Calculated properties

| Compound | Space group | Case | measured | Theory | Remark | Result |
|---|---|---|---|---|---|---|
| Co2Ni2AlSi7 | Fmm2 | - | - | PET-OMat-S (machine-learned potential) | - | B0 142 GPa |
| InGa3Al2P6 | R3 | +1% uniaxial strain along [1-100] | - | PBEsol | - | mean transverse normal strain -0.241 % |
| ordered In0.5Ga0.5S | - | atomically thin sheet | - | PET-MAD-S 1.6+D3(BJ) (machine-learned potential) | - | frequency of the lowest Γ-point optical mode (negative values denote imaginary frequencies) 53.40 cm-1 |
| Ti3NiSi4 | #6 | +1.5% uniaxial strain along [001] | - | MACE-MPA-0 (machine-learned potential) | - | average volume per atom 14.1 Å3/atom |
| AlGa5N6 | P31m | - | - | r²SCAN | - | calculated band gap 2.50 eV |
| Co3Au | #221 | - | - | r²SCAN | - | B0 182 GPa |
| cubic Laves phase HfCr2 | - | - | - | revPBE | - | average volume per atom 15.1 Å3/atom |
| Hf2CO | #166 | - | - | LDA | - | formation energy per atom -2.08 eV per atom |
| BaAl4 | #139 | +3% biaxial strain in the (001) plane | - | r2SCAN+D3(BJ) | - | average volume per atom 24.3 Å3/atom |
| TiSSe | P3m1 | - | - | optB88-vdW | - | C13 12.75 GPa; C33 45.33 GPa; C44 13.48 GPa |
| PbSi2Ge3 | #21 | -3% biaxial strain in the (010) plane | - | PBE | - | average DOS within approximately ±0.4 eV of the Fermi level 0.088 states/eV per atom; strain energy 15.54 meV/atom; direction-averaged in-plane stress σip (positive for tension) -3.363 GPa |
| Pt3Ge5S3Se5 | - | sheet | - | optB88-vdW | - | average DOS within approximately ±0.2 eV of the Fermi level 0.377 states/eV per atom |
| CaTiO3 | #99 | - | - | PET-MAD-S 1.6 (machine-learned potential) | doubtful: it relaxed to a cell whose proportions differ from the given one's by over 8% | frequency of the lowest Γ-point optical mode (negative values denote imaginary frequencies) 136.6 cm-1 |
| KTiHf2O6 | #225 | - | - | PBE | - | B0 158 GPa |
| In2GaYN4 | #6 | at 6 GPa | - | r²SCAN | - | directional harmonic mean hole mass ⟨1/mh*⟩⁻¹ 1.752 m_e |
| CdMgGa4O8 | F-43m | +2% biaxial strain in the (001) plane, other dimensions held | - | PBEsol | - | strain energy 9.134 meV/atom; direction-averaged in-plane stress σip (positive for tension) 6.752 GPa |
| MgSb2 | P21/m | - | - | PET-MAD-S 1.6 (machine-learned potential) | doubtful: it relaxed to a cell whose proportions differ from the given one's by over 8% | formation energy per atom -0.11 eV per atom |
| Mn2CoPd | #123 | - | - | PBEsol | without LO-TO splitting | top zone-centre optical mode 289 cm-1 |
| AlB2-type YB2 | P6/mmm | -1% uniaxial strain along [11-20] | unstrained YB2 (P6/mmm): volume 12.12 Å³/atom (diffraction) | PBEsol | - | average volume per atom 11.7 Å3/atom |
| Ba4CdO5 | #139 | - | - | PBE | - | average volume per atom 20.8 Å3/atom |
| MnFePtNi | Pmmm | - | - | PBEsol | - | total magnetic moment per atom 1.77 μB/atom |
| ordered Cs0.5K0.5NbO3 | #123 | - | - | r²SCAN | - | average volume per atom 13.4 Å3/atom |
| B2 AuZn | #221 | at 10 GPa | AuZn (Pm-3m) at ambient pressure: volume 15.48 Å³/atom (diffraction) | LDA | - | average volume per atom 14.1 Å3/atom |
| TiSi2O6 | #21 | -1% biaxial strain in the (001) plane | - | PET-OMAD-S (machine-learned potential) | - | strain energy 1.010 meV/atom; direction-averaged in-plane stress σip (positive for tension) -1.025 GPa |
| TiSbI | #156 | at 1 GPa | - | LDA | - | average volume per atom 24.6 Å3/atom |
| BaMnPbBi | #44 | +3.6% uniaxial strain along [001], other dimensions held | - | PBEsol | - | total magnetic moment per atom 0.01 μB/atom |
| HfSn2S4Se2 | - | atomically thin sheet, +1.2% biaxial strain in its plane | - | PET-MAD-S 1.6 (machine-learned potential) | - | strain energy 3.093 meV/atom; average in-plane stress (tensile positive) 1.011 N/m |
| SnPbSSe | #6 | -2.25% uniaxial strain along [010] | - | TPSS | - | CBM effective mass 0.18 m_e |
| SnBiSbTe4 | - | atomically thin sheet | - | LDA | - | ionization potential (IP) 5.07 eV |
| MnFeNi6 | #123 | +0.8% biaxial strain in the (001) plane | - | LDA | - | lattice constant a 3.481 Å; unit cell dimension c 13.70 Å; theoretical density 9.264 g/cm³; average distance from each atom to its closest neighbor 2.433 Å; minimum first-shell distance around Fe 2.424 Å; longest Fe–X distance (X = first-shell neighbor) 2.461 Å |
| Ga5AlNAs5 | Pm | - | - | PET-OMat-S (machine-learned potential) | - | frequency of the lowest Γ-point optical mode (negative values denote imaginary frequencies) 50.33 cm-1 |
| ordered HgSe0.5Te0.5 | #156 | - | - | PET-OMAD-S (machine-learned potential) | - | average volume per atom 31.7 Å3/atom |